Volume: theory against experiment

C6H4B2N2SeCl6 (C2/c)
- calculated, r²SCAN+rVV10: 15.74 Å³/atom
- experiment: 16.10 Å³/atom (296 K, diffraction)

wurtzite-stannite Cu2CdGeS4 (Pmn21)
- calculated, DFT-HSE06: 20.15 Å³/atom
- calculated, DFT-r2SCAN: 19.79 Å³/atom
- calculated, DFT-PBE: 20.39 Å³/atom
- calculated, DFT (LDA): 18.73 Å³/atom
- calculated, DFT-PBEsol: 19.37 Å³/atom
- experiment: 19.85 Å³/atom (diffraction)

Yb3Sn5 (Cmcm)
- calculated, DFT-r2SCAN: 26.42 Å³/atom
- experiment: 26.99 Å³/atom (293 K, diffraction)

hexagonal Dy(OH)3
- calculated, DFT-r2SCAN: 8.53 Å³/atom
- calculated, DFT-PBE: 8.965 Å³/atom
- calculated, MACE-MPA-0 (machine-learned potential): 8.839 Å³/atom
- calculated, r²SCAN+rVV10: 8.42 Å³/atom
- calculated, r²SCANh: 8.5 Å³/atom
- experiment: 8.74 Å³/atom (diffraction)